Calculated properties

DFT-PBEsol gives β-Si₃N₄ (-0.75% uniaxial strain along [11-20]) a minimum optical phonon frequency ω_min at the Γ point (imaginary modes negative) of 171.2 cm⁻¹, a mean high-frequency relative permittivity of 4.314 and an orientationally averaged refractive index in the long-wavelength limit of 2.077. Measurements on unstrained Si3N4 (P63/m) find an electronic permittivity of 4. Measurements on unstrained Si3N4 (β, P63/m) find a refractive index of 2.05 (at 589 nm, least principal value).

optPBE-vdW gives Fr₂MoAgI₆ (space group Fm-3m) a volume of 41.4 Å³ per atom.

PET-MAD-S 1.6 (machine-learned potential) predicts that GaVO4 (space group Cmcm) (remark: without LO-TO splitting) has an ω_max(Γ) of 957 cm⁻¹.

evGW@r²SCAN predicts that Ga2AlN3 (space group I-4m2) (at 5 GPa) has a calculated minimum direct band gap of 4.624 eV. In the lab, Ga2AlN3 (alloy, P63mc) shows a band gap of 4.09 eV (film, photoluminescence peak).